Calculated properties

At the vdW-DF level, AgRbLi2Te2 (space group P4mm) shows an elastic stiffness constant C11 of 44.70 GPa, an elastic stiffness constant C12 of 4.59 GPa, an elastic stiffness constant C13 of 12.53 GPa, an elastic stiffness constant C33 of 30.21 GPa and an elastic stiffness constant C44 of -2.18 GPa.
According to HSE06, KHg4Bi3 (space group P4/mmm) (remark: doubtful: it includes the strain energy of another functional's geometry) has an enthalpy of formation of -0.08 eV per atom.
At the HSE06 level, Mn3Pd4 (space group C2/m) (remark: not the ground state) shows an atomic volume of 15.7 Å^3/atom.
At the SevenNet-l3i5 (machine-learned potential) level, tetragonal scheelite BiVO4 (space group I41/a) (-0.8% biaxial strain in the (001) plane) shows an atomic volume of 13.1 Å^3/atom. In experiments on unstrained BiVO4 (Pbcn), the volume is 13.51 Å³/atom (diffraction).
At the LDA+U level, CdCl2-type CoCl2 shows a magnetization M of 1.00 Bohr magnetons per atom.
At the WC level, Ni3AgSn2Sb (space group Cm) (at 12 GPa) shows a density of states N(E) averaged over approximately E_F ± 0.2 eV of 0.426 states/eV per atom.
At the SevenNet-0 (machine-learned potential) level, K2BaPtO4 (space group I-4m2) (+1% biaxial strain in the (001) plane) shows an atomic volume of 19.0 Å^3/atom.
According to OFR2, ScNi2Pt2Au (space group Imm2) (+1.6% biaxial strain in the (001) plane) has a density of states N(E) averaged over approximately E_F ± 0.2 eV of 0.820 states/eV per atom.